Computed values

compound  space group  system  method  remark  result  expt.
calciotantite (CaTa₄O₁₁)  -  on the r2SCAN structure  G0W0 from PBE  -  calculated minimum direct band gap 5.36 eV  band gap 4.4 eV (powder)
fluorite-type LaH2  Fm-3m  -  r²SCAN  -  E_f -0.7 eV atom⁻¹  formation enthalpy -49.6 kcal/mol (from dissociation pressures)
monoclinic GdCOB (Ca₄GdO(BO₃)₃)  #8  -  PBE0  -  ε_∞ 2.90  -
monoclinic aluminum chloride (AlCl₃)  #12  -  r2SCAN+D3  -  volume per atom 22 Å³ per atom  volume 22.09 Å³/atom (diffraction)
pyrite-type silicon diphosphide  #205  -  r2SCAN0  -  lattice constant a 5.688 Å  a = 5.705 Å (pyrite)
B2 ScPt  #221  -  HSE06  -  E_f -1.3 eV atom⁻¹  formation enthalpy -209.6 kJ/mol
orthorhombic potassium sulfate  -  -  GGA-PBEsol  -  E_f -2.0 eV atom⁻¹  formation enthalpy -1437.8 kJ/mol, or -2.1288 eV/atom (arcanite, 298 K)
trigonal manganese(II) bromide (MnBr₂)  #164  -  LDA  -  E_f -0.5 eV atom⁻¹  formation enthalpy -379 kJ/mol (trigonal, 298 K)
kosmochlor (NaCrSi₂O₆)  -  -  GGA-PBEsol  -  elastic tensor component C33 272 GPa; elastic tensor component C44 64.9 GPa; elastic tensor component C66 96.1 GPa  -
cubic Co-Pt compound CoPt₃  #221  -  HSE06, corrected for spin-orbit coupling  -  E_f -0.3 eV atom⁻¹  -
orthorhombic VIr  -  -  GGA-PBE  -  spin contribution to the V magnetic moment 0.00 μB  -
orthorhombic La-Ni compound LaNi  #63  -  LDA  -  volume per atom 21 Å³ per atom  -
spinel-type potassium tetracyanozincate  -  -  optB86b-vdW  -  bulk elastic modulus 19 GPa  -
hexagonal neodymium nickel boride Nd₃Ni₁₃B₂  #191  -  revPBE+D3  in its own antiferromagnetic order; 4f moments left out  magnetic moment per atom 0.0 μB/atom  Nd3Ni13B2 (phase not stated): saturation moment per atom 0.381 μB (4.2 K, at 9 T)
hexagonal barium vanadium oxide BaV₆O₁₁  #194  -  r2SCANh  -  lattice constant a 5.814 Å; lattice constant c 13.283 Å  -
MnP-type IrSi  Pnma  -  r2SCAN0  -  volume per atom 14 Å³ per atom  volume 13.99 Å³/atom (diffraction)
tiemannite (mercury selenide)  -  -  revTPSS  -  shear modulus of a randomly oriented polycrystal 12.9 GPa; polycrystalline elastic modulus E 35.4 GPa; aggregate Poisson's ratio 0.372; elastic tensor component C11 54.8 GPa; elastic tensor component C12 41.5 GPa; elastic tensor component C13 41.5 GPa  shear modulus 14.8 GPa (isotropic average of measured elastic constants), Poisson's ratio 0.361 (isotropic average of measured elastic constants), C11 69 GPa (0 K, 10 MHz ultrasonic pulse-echo), C12 44 GPa (300 K)
hexagonal close-packed rhenium  -  -  r²SCAN  -  bulk elastic modulus 392 GPa  bulk modulus 372 GPa (298 K, isothermal)
orthorhombic YFeO3  Pnma  -  HSE06  -  volume per atom 11 Å³ per atom  volume 11.19 Å³/atom (diffraction)
B1 silver chloride  -  on the r2SCAN structure  an optimally tuned hybrid with spin-orbit coupling  -  calculated minimum direct band gap 5.77 eV  smallest direct gap 5.1 eV (roughly, at an unstated temperature, from the absorption edge)
beta-HfB₂O₅  -  -  PET-OMat, Reuss's bound at 300 K, on a structure that the potential relaxed and DFT didn't  -  bulk elastic modulus 207 GPa  bulk modulus 223 GPa (single crystal, synchrotron single-crystal X-ray diffraction in a diamond anvil cell)
orthorhombic silver iodate (AgIO₃)  #29  -  B3LYP  -  calculated minimum direct band gap 4.38 eV  band gap 3.4 eV (approximate value)
monoclinic barium strontium titanium oxide Ba₃Sr₂Ti₅O₁₅  #12  -  HSEsol  -  ε_∞ 5.33  -
cubic terbium nitride (TbN)  #225  -  PBEsol, Reuss's bound at 300 K, on the crystal relaxed again in that  -  bulk elastic modulus 166 GPa  bulk modulus 176 GPa (high-pressure X-ray powder diffraction to 43 GPa)